According to HSE06, ScTeSe (space group P-1) has a calculated least direct gap of 0.75 eV. According to r2SCAN+rVV10, MgSb2 (space group P21/c) has a volume of 35.5 Å³ per atom. According to Meep, on r2SCAN with the gap of HSE06, Pb₃O₂(SO₄) (space group P2₁/m) (gap: HSE06, wavelength: 193, period: 100, width: 30, height: 150) has a wire grid's extinction ratio at 193 nm of 32.9 dB and a wire grid's transmittance at 193 nm of 29 %. According to PBEsol+DMFT at 600 K with no U on the anions, MgFe₂PdO₆ (space group R3) has a photon energy at which an insulator's absorption reaches 5 per μm by DMFT of 0.8 eV, an absorption coefficient at 633 nm by DMFT of 13.2 per μm, a reflectance at 633 nm by DMFT of 15 %, a gap of the paramagnet in DMFT's optics of 0.7 eV and a solar absorptance of a 200 nm film by DMFT of 89 %. According to r2SCAN, MgSc₂WN₄ (space group P6₃/mmc) has an energy of formation of -1.49 eV per atom. At the anisotropic Eliashberg theory in PBEsol level, Y₄Se₃S (space group I4/mmm) shows a superconducting temperature by anisotropic Eliashberg theory of 4.3 K. At the r2SCAN+rVV10 level, Nb2AsSe (space group P-6m2) shows a density of 8.02 g/cm³, an energy above competing phases of 78 meV/atom, a cohesive energy of 5.61 eV/atom and a states at Fermi level of 0.57 per eV per atom. According to r2SCAN, Gd2Zr2O7 (space group Fd-3m) has a bulk modulus of 177 GPa. In experiments on it, the bulk modulus is 174 GPa (ultrasonic pulse-echo). At the r2SCAN level, LuHfN₂ (space group R-3m) shows a density of 12.90 g/cm³, an energy above competing phases of -9 meV/atom, a cohesive energy of 7.09 eV/atom and a states at Fermi level of 0.21 per eV per atom. According to r2SCAN+rVV10, PbGe2O6 (space group P-31m) has an energy of formation of -1.62 eV per atom. According to r2SCAN, the (211) surface of Na4AgAu (space group I422) has a surface energy of 0.40 J/m². According to linear response in r2SCAN, TiNbC₂ (space group P4/mmm) has an electron-phonon coupling λ in r2SCAN of 0.57. At the optB86b-vdW level, rhombohedral As₂Te₃ shows an energy of formation of -0.01 eV per atom. In the lab, As2Te3 (monoclinic, C2/m) shows a formation enthalpy of -37.7 kJ/mol (298.15 K). At the PBEsol level, K₂C₈(BH₄) (space group R3m) shows a shear modulus of 48 GPa and a Young's modulus of 117 GPa. At the r2SCAN level, K₆Mg₃As₄S₁₃ (02-21) (space group R3c) (remark: may be polar) shows a surface energy of 0.40 J/m². According to r2SCAN, Sr₂AuSi₃ (space group P6/mmm) has a volume of 23.6 Å³ per atom. At the r2SCAN level, NaWN₂ (space group P6₃/mmc) shows a least plasma energy over polarisations of 0.97 eV, a ratio of the second-greatest to the greatest of the three principal plasma energies of 1, a share of sunlight that a flat surface absorbs of 67 %, a transmittance of daylight through a film 10 nm thick of 85 %, a plasmonic quality −ε1/ε2 at 633 nm of 0.00 and a reflectance at 633 nm of 11 %. At the r2SCAN+rVV10 level, Rh₃InBi₂ (10-12) (space group P6/mmm) shows a surface energy of 1.15 J/m². At the r2SCAN level, Y4Al2O (space group I4/mmm) shows a resistivity at 300 K of a square wire 8 nm wide in r2SCAN, with any correction for spin-orbit coupling of 146.3 μΩ cm, a Drude lifetime of the electrons at 300 K in r2SCAN, with any correction for spin-orbit coupling of 17.0 fs, a phonon-limited resistivity at 77 K by Ziman's formula in r2SCAN, with any correction for spin-orbit coupling of 20.05 μΩ cm, a plasma energy in r2SCAN, with any correction for spin-orbit coupling of 1.60 eV, a rise of the phonon-limited resistivity with temperature at 300 K of 0.358 % per K and a ratio of the highest to the lowest resistivity by direction in r2SCAN, with any correction for spin-orbit coupling of 1.54. At the r2SCAN+U level, Cr₃O₄ (space group I4₁/amd) shows an energy of formation of -2.18 eV per atom. As measured, Cr3O4 (phase not stated) has a formation enthalpy of -1417.5 kJ/mol (298 K). At the HSE06 level, BiCoSe (space group P2₁3) shows a calculated band gap of 0.83 eV. At the r2SCAN level, Mn₅Fe₃Si₁₆ (space group Cm) shows a volume of 12.7 Å³ per atom. According to HSE06, with r2SCAN's spin-orbit correction, InHf₂O₄N (space group Cmcm) (wavelength: 248, thickness: 2000, diameter: 50, bias: 3, gap: HSE06, bands: semilocal) has a calculated band gap in the photodiode of 4.33 eV. According to r2SCAN, Hf₂(BO₄)(PO₄) (space group I-4m2) has an energy of formation of -3.14 eV per atom. According to r2SCAN+U, Ni₂Pd₃O₈ (space group R-3m) has a volume of 11.7 Å³ per atom. At the r2SCAN+rVV10 level, SnSe₂ (space group I-42d) shows a density of 5.03 g/cm³ and a cohesive energy of 3.33 eV/atom. When SnSe2 (P-3m1) is measured, the cohesive energy is 3.03 eV per atom (heats of formation). When SnSe2 (trigonal, P-3m1) is measured, the density is 6.01 g/cm³. According to r2SCAN+rVV10, Rb₄Cd₇In₃Sb₁₃ (space group R3m) has a net moment of 0.00 μB per atom. At the r2SCAN level, Ba₇Zn₆Hf₄O₂₁ (space group F-43m) shows an energy of formation of -2.82 eV per atom. At the Meep, on r2SCAN+U level, Nb₆V₃O₁₁ (space group P-3m1) shows a wire-grid extinction ratio at 365 nm of 18.6 dB and a wire-grid transmittance at 365 nm of 67 %. According to r2SCAN, TiVTc₂ (space group P4/mmm) has an energy of formation of -0.51 eV per atom. At the r2SCAN level, Ba₂N (space group R-3m) (spin-orbit: if heavy) shows a phonon-limited resistivity at 300 K along the best direction of 44.56 μΩ cm, a ratio of the highest to the lowest resistivity by direction of 20.02, a phonon-limited resistivity at 77 K by Ziman's formula in r2SCAN, with any correction for spin-orbit coupling of 10.26 μΩ cm, a rise of the phonon-limited resistivity with temperature at 300 K in r2SCAN, with any correction for spin-orbit coupling of 0.369 % per K, a Drude lifetime of the electrons at 300 K in r2SCAN, with any correction for spin-orbit coupling of 16.6 fs and a plasma energy in r2SCAN, with any correction for spin-orbit coupling of 2.13 eV. According to r2SCAN+rVV10, BaSnV₂O₇ (space group Pc) has a bulk modulus of 41 GPa.